DFT results

ordered Mg<sub>0.5</sub>Cd<sub>0.5</sub>O (C2/c, No. 15) by r²SCAN → energy of formation -1.9 eV per atom
CdAu<sub>2</sub>I<sub>4</sub> (I-42m, No. 121) by GGA-PBEsol → hole mass (harmonic mean over directions) 0.318 m_e, shear modulus (Hill average) 6.45 GPa, Young's modulus (Hill average) 17.10 GPa, elastic constant C11 22.39 GPa, elastic constant C12 14.29 GPa
Al<sub>2</sub>MoTi<sub>3</sub> (P-3m1, No. 164) by GGA-PBEsol → energy of formation -0.4 eV per atom
InGa3Al4P8 (R3m) by GGA-PBEsol → bulk modulus 83 GPa
MgCaK<sub>2</sub>As<sub>2</sub> (P-4m2, No. 115) by HISS → volume 30 Å³ per atom
Zn4TeSe3 (Cm) by r²SCAN → Poisson's ratio (Hill average) 0.244, longitudinal speed of sound in a polycrystal 2.629 km/s, transverse speed of sound in a polycrystal 1.530 km/s, elastic Debye temperature 167.5 K
LaNiGa3 (I4mm) by vdW-DF2 → volume 21 Å³ per atom
As<sub>4</sub>O<sub>2</sub>Se<sub>3</sub>S (P1, No. 1) by PBEsol+D3(BJ) (remark: doubtful: this method may have relaxed the cell to another structure than the given one) → volume 19 Å³ per atom
Y2InP (R-3m) by LAK → energy of formation -1.1 eV per atom
Ag<sub>3</sub>SO<sub>4</sub>F (P-43m, No. 215) by HSE → theoretical band gap 2.6 eV
Cs<sub>3</sub>SbTe<sub>3</sub> (R3m, No. 160) by GGA-PBEsol (remark: doubtful) → mean electronic relative permittivity 5.464, long-wavelength refractive index (mean over directions) 2.338
AuCa<sub>2</sub>O<sub>2</sub>Cl (R-3m, No. 166), in the Ca<sub>2</sub>AuO<sub>2</sub>Br lattice by revTPSS → theoretical smallest direct gap 3.071 eV
Zn<sub>2</sub>CdSe<sub>3</sub> (P3m1, No. 156) by SCAN → theoretical band gap 1.2 eV
RbCsSc2Te4 (P-6m2) by PET-MAD-S 1.6 (machine-learned potential) → volume 35 Å³ per atom
Al<sub>2</sub>AuAgSe<sub>4</sub> (I-4, No. 82), in the AgAuGa<sub>2</sub>Se<sub>4</sub> lattice by r²SCAN → mean distance to the nearest neighbour 2.469 Å, mean distance from the Al site to its 4 nearest neighbours 2.409 Å
ordered RhCd<sub>0.5</sub>Hg<sub>1.5</sub> (Cmmm, No. 65), ε_[010] = +1.5%, uniaxial by SCAN → density of states within about 0.2 eV of the Fermi level 0.367 states/eV per atom
AgNaF<sub>2</sub> (P2<sub>1</sub>/m, No. 11), ε_[100] = -1%, uniaxial by r²SCAN → lattice constant a 4.634 Å, lattice constant b 3.267 Å, lattice constant c 7.048 Å, density 5.277 g/cm³, mean distance to the nearest neighbour 2.287 Å, shortest distance from Ag to its first shell of neighbours 2.323 Å
Zn<sub>3</sub>CdMgTe<sub>5</sub> (R3m, No. 160) by SevenNet-0 (machine-learned potential) (remark: without LO-TO splitting) → top optical phonon 264 cm⁻¹
Sn<sub>2</sub>Pb<sub>3</sub>Se<sub>5</sub> (R-3m, No. 166) by HISS → theoretical smallest direct gap 0.369 eV
NbHfVC<sub>3</sub> (P-3m1, No. 164) by GGA-PBEsol → volume 11 Å³ per atom
Mg2Cd2HgSeTe4 (Cm), -3% biaxial strain in the (010) plane, other dimensions held by r²SCAN (remark: without LO-TO splitting) → top optical phonon 307 cm⁻¹
Zn<sub>2</sub>Mg<sub>2</sub>Se<sub>3</sub>Te (C2, No. 5), in the Cd<sub>2</sub>Zn<sub>2</sub>Se<sub>3</sub>Te lattice by GGA-PBEsol → lowest optical phonon at the zone centre (negative if imaginary) 66.18 cm⁻¹
Pt3In (P63/mmc) by r2SCAN+rVV10 → volume 16 Å³ per atom [measured: Pt3In (Pm-3m): volume 15.86 Å³/atom (diffraction)]
YInO3 (Pnma), -0.8% biaxial strain in the (010) plane by GGA-PBEsol → energy relative to the unstrained cell 1.223 meV/atom, mean in-plane stress, positive in tension -1.911 GPa
ordered In<sub>0.5</sub>Ga<sub>0.5</sub>Bi (P3m1, No. 156) by GGA-PBEsol (remark: doubtful: the k-mesh, or the interpolation on it, may be too coarse; metallic, and in good metals electrons carry most of the heat; the lattice part leaves out scattering by electrons, so may be too high) → mean lattice thermal conductivity at 300 K 2.116 W/(m K), lattice thermal conductivity across the c axis at 300 K 2.292 W/(m K), lattice thermal conductivity along the c axis at 300 K 1.765 W/(m K), mean lattice thermal conductivity at 300 K with a single isotope of each element 2.121 W/(m K)
Mo<sub>2</sub>TaTiGe<sub>2</sub> (P4mm, No. 99) by r²SCAN → energy of formation -0.3 eV per atom
Mo2H (I41/amd) by r²SCAN → density of states within about 0.4 eV of the Fermi level 0.696 states/eV per atom
Pd<sub>3</sub>LiNaO<sub>4</sub> (Imm2, No. 44) by MACE-MPA-0 (machine-learned potential) (remark: doubtful: the cell and its end members may not have kept one structure) → energy of mixing from Na2Pd3O4 and Li2Pd3O4 in the Immm structure 7.006 meV/atom
Pt<sub>4</sub>In<sub>5</sub>Hf (C2/m, No. 12) by GGA-PBEsol → energy of formation -0.6 eV per atom
SrYGa4 (F-43m) by r²SCAN → density 6.058 g/cm³, mean distance to the nearest neighbour 2.960 Å, lattice constant a 7.934 Å, mean distance from Ga to its 6 nearest neighbours 2.805 Å
WSrBa<sub>2</sub>O<sub>6</sub> (Fm-3m, No. 225) by HSE → lowest optical phonon at the zone centre (negative if imaginary) -140.5 cm⁻¹
SnAlTa<sub>6</sub> (Pm-3, No. 200) by DFT-LDA → density of states within about 0.2 eV of the Fermi level 1.347 states/eV per atom